Calculated properties

According to DFT (r2SCAN), cubic GaCa3O in Pm-3m has a volume of 21.9 Å³/atom.

According to SOGGA, hexagonal SnPd in P63/mmc has a volume of 19.5 Å³/atom. In the lab, SnPd (Pnma) shows a volume of 18.74 Å³/atom (diffraction).

According to DFT (r2SCAN), rhombohedral Hg2SeTe in R3m ((11-20)-plane biaxial strain: +1.5%) has a volume of 33.0 Å³/atom.

According to SG4, tetragonal NbSiAs in P4/nmm (under biaxial strain of -3% in the (110) plane, other dimensions fixed) has a calculated band gap of 0.00 eV. Experimentally, unstrained NbSiAs (PbFCl type, P4/nmm) has a band gap of 0 eV (a metal, no gap).

At the MACE-MPA-0 (machine-learned potential) level, cubic AlCuCo2 in Fm-3m (at the lattice parameters of Rh2CuAl) shows a lowest optical phonon at the zone centre (negative if imaginary) of 108.9 cm⁻¹.

At the DFT (LDA) level, orthorhombic In2NaI3 in Immm shows a calculated smallest direct gap of 1.507 eV.

At the AK13 level, rhombohedral InKCl3 in R3 ((0001)-plane biaxial strain: -0.5%) shows a calculated smallest direct gap of 3.121 eV.

At the OFR2 level, orthorhombic PtSrH4 in Immm shows a hole mass (harmonic mean over directions) of 0.474 m_e.

At the DFT (r2SCAN) level, rhombohedral Mg4HgSTe4 in R3m shows a lowest optical phonon at the zone centre (negative if imaginary) of 20.02 cm⁻¹.

According to hybrid DFT (HSE06), monoclinic Au2SiSe3 in Cc has a volume of 25.9 Å³/atom.

At the DFT (LDA) level, ZrCoCuZn in F-43m shows a net moment of 0.00 μB/atom.

According to DFT (PBEsol), rhombohedral Ga2In5Sb3As4 in R3m (uniaxial strain ∥ [0001]: -2.4%) (remark: without LO-TO splitting) has a top optical phonon of 246 cm-1.

At the r2SCAN+D4 level, LaBr2 in R3m (-1.2% biaxial strain in the (0001) plane) (remark: doubtful: the average over energy may be far from the value at the Fermi level itself, and can even change the other way) shows a density of states within about 0.2 eV of the Fermi level of 1.460 states/eV per atom.

At the DFT (r2SCAN) level, rhombohedral Sc3C in R-3m shows a volume of 19.8 Å³/atom.

At the DFT (PBEsol) level, trigonal PtHfS4 in P-3m1 ((0001)-plane biaxial strain: -1%) shows a calculated smallest direct gap of 1.324 eV.

At the rVV10 level, AgAuBr2Cl2 in P-1 (-1.5% biaxial strain in the (001) plane) shows a calculated smallest direct gap of 0.224 eV.